Simulation summary

r²SCAN+rVV10 predicts that BaCu3Si [P4/nmm] has an average DOS within approximately ±0.2 eV of the Fermi level of 0.523 states/eV per atom.
Experiment gives unstrained Ni3Sn (Pm-3m) a volume of 13.03 Å³/atom (diffraction). PBEsol predicts that Cu3Au-type Ni3Sn (-1% biaxial strain in the (001) plane) has an average volume per atom of 12 Å³/atom.
PBEsol gives ZnGaNO [Pca2_1, orthorhombic] (+1.5% uniaxial strain along [100]) a hole conductivity effective mass (directional harmonic mean) of 0.423 m0, an energy relative to the unstrained structure of 1.583 meV atom⁻¹ and a σ (uniaxial, tension positive) of 3.053 GPa.
r2SCAN gives Cs2SiAsP [Ima2] an electron effective mass m* of 0.57 m0.
r2SCAN predicts that Au3Zn [Immm, orthorhombic] has a volumetric mass density of 16.27 g/cc, a mean nearest-neighbour distance of 2.700 Å, a lattice constant a of 3.583 Å, a unit-cell edge length b of 4.283 Å, a c-axis length of 8.728 Å and an average Zn-site bond length (8 nearest neighbors) of 2.731 Å.
r²SCAN+rVV10 gives NaCuCdS2 [P3m1] (at 6 GPa) (remark: doubtful) a hole conductivity effective mass (directional harmonic mean) of 0.392 m0.
MACE-MPA-0 (machine-learned potential) predicts that Mn2CoAuSb2 [P-4m2, tetragonal] has a shear modulus (VRH average) of 36.38 GPa, a Young's modulus E in the Hill approximation of 97.31 GPa, an elastic stiffness constant C11 of 151.1 GPa, an elastic stiffness constant C12 of 64.37 GPa, an elastic stiffness constant C13 of 79.14 GPa and an elastic stiffness constant C33 of 150.0 GPa.
HSE06 gives SrAu2O2 [I41/amd] a calculated minimum direct band gap of 2.425 eV.
As measured, CeAu2Si2 (I4/mmm) has a volume of 19.16 Å³/atom (diffraction). PET-OMat-S (machine-learned potential) predicts that CeAu2Si2 [I4/mmm, tetragonal] has an average volume per atom of 19 Å³/atom.
PET-OMat-S (machine-learned potential) predicts that Hf2Mn3Ni [R-3m, rhombohedral] has an average volume per atom of 14 Å³/atom.
MACE-MPA-0 (machine-learned potential) predicts that In5GaTe8 [I-4, tetragonal] has a shear modulus (VRH average) of 9.86 GPa, a Young's modulus E in the Hill approximation of 26.65 GPa, an elastic stiffness constant C11 of 48.91 GPa, an elastic stiffness constant C12 of 18.60 GPa, an elastic stiffness constant C13 of 24.61 GPa and an elastic stiffness constant C33 of 35.82 GPa.
r2SCAN gives MgZr2Pt4Zn [R-3m, rhombohedral] (R-3m order with 50% unlike pairs) a formation enthalpy of -0.9 eV per atom.
r²SCAN+D3(BJ) predicts that C11H7AuIN [P-1, triclinic] (remark: without LO-TO splitting) has a highest optical phonon frequency at Γ of 3192 1/cm.
LDA (VWN) gives TiCoNiZn [F-43m, cubic] an average DOS within approximately ±0.2 eV of the Fermi level of 0.883 states/eV per atom and an avg. Fermi velocity vF of 2.738 10⁵ m/s.
r2SCAN predicts that Sn3Pb4Si3 [Imm2, orthorhombic] has a formation enthalpy of 0.3 eV per atom.
r²SCAN+D3(BJ) gives SbOBr (antimony oxybromide) [P4/nmm, tetragonal] (+3% biaxial strain in the (001) plane) an electron effective mass m* of 0.35 m0.
optB86b-vdW predicts that Pd5Sn2 [P4/mmm] has a calculated electronic band gap of 0.0 eV.
r2SCAN predicts that Hf4ScGaN2 [P-6m2, hexagonal] has a formation enthalpy of -1.1 eV per atom.
PBEsol gives BaPb3S4 [Cmmm, orthorhombic] (remark: doubtful) an electron effective mass m* of 0.16 m0.
GLLB-SC gives MgHfTiO5 [Cmc2_1, orthorhombic] (+0.8% biaxial strain in the (001) plane) a calculated minimum direct band gap of 5.476 eV.
r2SCAN gives Ag2InSeS2 [Cc] a lattice constant a of 7.191 Å, a unit-cell edge length b of 12.53 Å, a c-axis length of 7.101 Å, a volumetric mass density of 5.255 g/cc, a mean nearest-neighbour distance of 2.493 Å and a cell angle beta (conventional cell) of 110.7 °.
r²SCAN+D3(BJ) gives carbon dioxide-III [Cmce, orthorhombic] an energy difference ΔE with respect to the P42/mnm phase of -0.49 meV atom⁻¹.
vdW-DF-C09 gives MgLaNi2Ga2 [P-3m1, trigonal] (+2.4% biaxial strain in the (0001) plane) (remark: doubtful) an energy relative to the unstrained structure of 12.92 meV atom⁻¹.
MACE-MPA-0 (machine-learned potential) predicts that CuMnS2 [P6_3/mmc, hexagonal] has a B0 of 64 GPa.
PBEsol predicts that Ag3AsO3 [R3c, rhombohedral] (+0.75% biaxial strain in the (0001) plane) has a hole conductivity effective mass (directional harmonic mean) of 1.176 m0, an energy relative to the unstrained structure of 0.302 meV atom⁻¹ and a direction-averaged in-plane stress σip (positive for tension) of 0.725 GPa.
PET-OMat-S (machine-learned potential) predicts that La8Sb3As2S3 [C2/m] (+0.5% uniaxial strain along [001]) has an average volume per atom of 30 Å³/atom.
GW (G₀W₀@r²SCAN) gives Hg2GeS4 [I-42m, tetragonal] a calculated electronic band gap of 2.2 eV.
PET-MAD-S 1.6+D3(BJ) (machine-learned potential) gives alpha-N [Pa-3] an average volume per atom of 22 Å³/atom.
r2SCAN predicts that MgIn2 [I4/mmm, tetragonal] (+4.5% uniaxial strain along [110]) (remark: doubtful) has an energy relative to the unstrained structure of 2.369 meV atom⁻¹.
HSE06 gives Ag4Al3GaTe8 [Cm] (-1.5% uniaxial strain along [001]) (remark: doubtful) a calculated electronic band gap of 0.3 eV.
r2SCAN predicts that CrCoPt6 [P4mm] (+2% biaxial strain in the (001) plane) has an average DOS within approximately ±0.4 eV of the Fermi level of 1.004 states/eV per atom, a maximum local spin moment of 3.278 Bohr magnetons, an energy relative to the unstrained structure of 10.66 meV atom⁻¹ and a direction-averaged in-plane stress σip (positive for tension) of 5.479 GPa.
HLE16 gives ZrTi2Pt3Si3 [P3m1] (+2% biaxial strain in the (0001) plane, other dimensions held) a calculated electronic band gap of 0.7 eV.